DFT results

We ran PBE+D3(BJ) on WSeTe in P-6m2 and found that its volume per atom is 22.0 Å^3/atom. When ScGa2AlO6 in Cm (at 5 GPa) is calculated with GGA-PBE, the cell length a is 11.18 angstrom, the b lattice parameter is 3.022 angstrom, the unit-cell parameter c is 6.397 angstrom, the mass density is 4.910 g cm⁻³, the average nearest-neighbor distance ⟨dNN⟩ is 1.902 angstrom and the distance from gallium to the closest atom in its first coordination shell is 1.836 angstrom. We ran r²SCAN on LuYAl2O6 in Pmma (Pmma order with 67% unlike pairs) and found that its volume per atom is 10.0 Å^3/atom. When Sc2BiRuO6 in R3 is calculated with GGA-PBE, the density of electronic states g(E) within roughly 0.2 eV on either side of the Fermi level is 0.460 states/eV per atom, the spin polarisation in the vicinity of the Fermi level is -98.50 % and the largest local spin magnetic moment μ_spin is 0.830 μ_B. When WTeO3Se3 in Cmm2 (at 1 GPa) is calculated with LDA, the density of electronic states g(E) within roughly 0.2 eV on either side of the Fermi level is 0.614 states/eV per atom. We ran PET-OMat-S (machine-learned potential) on TaCrP8 in C2 and found that its formation energy per atom is -0.28 eV atom⁻¹. We ran PBE+D3 on Ag3Zn3Ge2 in Pmm2 (+0.8% biaxial strain in the (001) plane) and found that its density of electronic states g(E) within roughly 0.2 eV on either side of the Fermi level is 0.336 states/eV per atom. When AgGaTe2 in Pmn21 is calculated with GGA-PBEsol, the density of electronic states g(E) within roughly 0.4 eV on either side of the Fermi level is 0.124 states/eV per atom and the E − E(I-42d ordering) is 56.79 meV per atom. When W2TeMoO12 in Pmmm (at 1.5 GPa) is calculated with GGA-PBEsol, the longest Te bond length in the first coordination shell is 1.901 angstrom and the relative change in volume ΔV/V0 is -0.647 %. When ZnSnN2 in R3m is calculated with PET-OMat-S (machine-learned potential), the volume per atom is 14.0 Å^3/atom. When NiAs-type CrTe is calculated with vdW-DF-C09, the density of electronic states g(E) within roughly 0.2 eV on either side of the Fermi level is 0.578 states/eV per atom, the spin polarisation in the vicinity of the Fermi level is 33.82 % and the largest local spin magnetic moment μ_spin is 3.845 μ_B. In experiments on it, the ordered moment is 2.45 μB (NiAs type, for Cr). We ran r²SCAN on RbKCu2 in Fm-3m (at 2 GPa) and found that its density of electronic states g(E) within roughly 0.2 eV on either side of the Fermi level is 0.086 states/eV per atom. When MgPb3Zn2Te6 in P3m1 is calculated with rSCAN, the computed min. direct gap is 0.868 eV. When cubic Laves phase SrPd2 in Fd-3m is calculated with GGA-PBEsol, the mass density is 8.471 g cm⁻³, the average nearest-neighbor distance ⟨dNN⟩ is 2.909 angstrom, the cell length a is 7.781 angstrom and the mean distance d_avg of the 6 nearest atoms from the Pd site is 2.751 angstrom. In the lab, SrPd2 (Fd-3m) shows a density of 8.474 g/cm³ (Cu2Mg type (C15)) and a = 7.8 Å (Cu2Mg type (C15), X-ray diffraction). When YSc2In2N5 in I4/mmm is calculated with GGA-PBE, the volume per atom is 12.8 Å^3/atom. We ran r²SCAN on ordered Ga0.5Al0.5 in R-3m and found that its volume per atom is 16.5 Å^3/atom. When HgMg2STe2 in P3m1 is calculated with GGA-PBEsol, the electron band mass is 0.07 m_0. When CrNbO4 in I-4m2 is calculated with TPSS, the net spin moment is 0.50 μB/atom. When Ni2AgGe in Fm-3m (on the lattice of Ni2ZnGe) is calculated with r²SCAN, the bulk modulus B is 257 GPa. We ran GGA-PBEsol on BaPbO3 in Imma (started as C2/m) and found that its formation energy per atom is -1.80 eV atom⁻¹. When Li4HfCO6 in C2 (at 16 GPa) is calculated with GGA-PBEsol, the volume per atom is 8.9 Å^3/atom. When MgO is calculated with LDA, the volume per atom is 9.0 Å^3/atom. As measured, it has a volume of 9.34 Å³/atom (296 K, diffraction). When Al4PAs2Sb in Pm (+0.8% uniaxial strain along [001]) is calculated with MACE-MPA-0 (machine-learned potential), the E(ε) − E(0) is 0.440 meV per atom and the uniaxial normal stress (compression negative) is 0.736 GPa. We ran GGA-PBEsol on InGaSeTe in Ima2 (+2% biaxial strain in the (001) plane) and found that its volume per atom is 27.3 Å^3/atom. We ran PET-OMAD-S (machine-learned potential) on cubic Cu2Se and found that its volume per atom is 15.6 Å^3/atom. When Cu2Se (F-43m) is measured, the volume is 16.60 Å³/atom (diffraction). We ran PW91 on NaFeF3 in Cmcm (no spin) (remark: doubtful: it includes the strain energy of another functional's geometry) and found that its energy relative to the ferromagnetically initialized state is 1741 meV per Fe atom. When InGa2N3 in P3m1 is calculated with WC (remark: doubtful: it includes the strain energy of another functional's geometry), the formation energy per atom is -0.48 eV atom⁻¹. We ran revPBE on half-Heusler MnNiSb in F-43m and found that its net spin moment is 1.33 μB/atom. As measured, it has a saturation moment per atom of 1.3 μB (C1b). We ran PET-OMat-S (machine-learned potential) on GaF3 in R-3c and found that its volume per atom is 12.5 Å^3/atom. Measurements on GaF3 (R-3c) find a volume of 11.77 Å³/atom (293 K, diffraction). When Sn2Si5 in R3m is calculated with PET-OMAD-S (machine-learned potential), the volume per atom is 23.6 Å^3/atom. When Hf2SSe3 in C2 is calculated with LAK (remark: doubtful: it includes the strain energy of another functional's geometry), the formation energy per atom is -1.28 eV atom⁻¹. We ran GGA-PBEsol on LiScF4 in R-3m (+1.5% shear strain between [0001] and [1-100]) and found that its computed energy gap is 6.01 eV.